compound	symmetry	functional	result	experimental value
olivine-type Mn2SiS4	Pnma	r2SCAN meta-GGA	largest local spin moment inside an integration sphere 4.34 μB; average spin splitting within 1 eV below the valence band maximum 0.020 eV; average spin splitting within 1 eV above the conduction band minimum 0.016 eV; altermagnetic stabilisation energy, min E_other − min EAM 6.2 meV per magnetic atom	-
K2FeF5	C2/m	r²SCAN+U	largest local spin moment inside an integration sphere 4.03 μB	K2FeF5 (Pna21): ordered moment = 3 μB (for Fe, extrapolated to 0 K)
Mn(NO3)2	Pa-3	r²SCAN+U	largest local spin moment inside an integration sphere 4.33 μB; average spin splitting within 1 eV below the valence band maximum 0.005 eV; average spin splitting within 1 eV above the conduction band minimum 0.011 eV; altermagnetic stabilisation energy, min E_other − min EAM 0.1 meV per magnetic atom	-
CmSb3S6	P2_1/m, no. 11	r²SCAN+rVV10	largest local spin moment inside an integration sphere 6.73 μB	-
WFePd4	P4/mmm	r2SCAN meta-GGA	largest local spin moment inside an integration sphere 3.36 μB	-
Ag3CoF6	P2_1/c, no. 14	r²SCAN+U	largest local spin moment inside an integration sphere 3.08 μB; average spin splitting within 1 eV below the valence band maximum 0.011 eV; average spin splitting within 1 eV above the conduction band minimum 0.010 eV; altermagnetic stabilisation energy, min E_other − min EAM 0.4 meV per magnetic atom	-
MnCo	Cm, no. 8	r2SCAN meta-GGA	largest local spin moment inside an integration sphere 3.45 μB	-
CeNi2Al5	Immm, no. 71	r2SCAN meta-GGA	largest local spin moment inside an integration sphere 0.90 μB	-
MgCr2Pd8	C2/m, no. 12	r2SCAN meta-GGA	largest local spin moment inside an integration sphere 3.25 μB	-
Hg2Mn2SF6	Fd-3m	r²SCAN+U	largest local spin moment inside an integration sphere 4.27 μB; average spin splitting within 1 eV below the valence band maximum 0.076 eV; average spin splitting within 1 eV above the conduction band minimum 0.002 eV; altermagnetic stabilisation energy, min E_other − min EAM 0.1 meV per magnetic atom	-
RbGdSeS	R3m, no. 160	r²SCAN+rVV10	largest local spin moment inside an integration sphere 6.98 μB	-
RbSrRhO3	C2/m, no. 12	r2SCAN meta-GGA	largest local spin moment inside an integration sphere 0.99 μB	-
V5S8	C2/m	r2SCAN meta-GGA	largest local spin moment inside an integration sphere 1.77 μB	ordered moment = 1.5 μB (for V, neutron diffraction)
Rb2K4Co2O5	P4_2/mnm, no. 136	r²SCAN+U	largest local spin moment inside an integration sphere 2.34 μB; altermagnetic stabilisation energy, min E_other − min EAM -52 meV per magnetic atom	-
WMnAl	I4mm, no. 107	r2SCAN meta-GGA	largest local spin moment inside an integration sphere 0.53 μB	-
K2NiMnS4	Fddd	r2SCAN meta-GGA	largest local spin moment inside an integration sphere 2.75 μB	-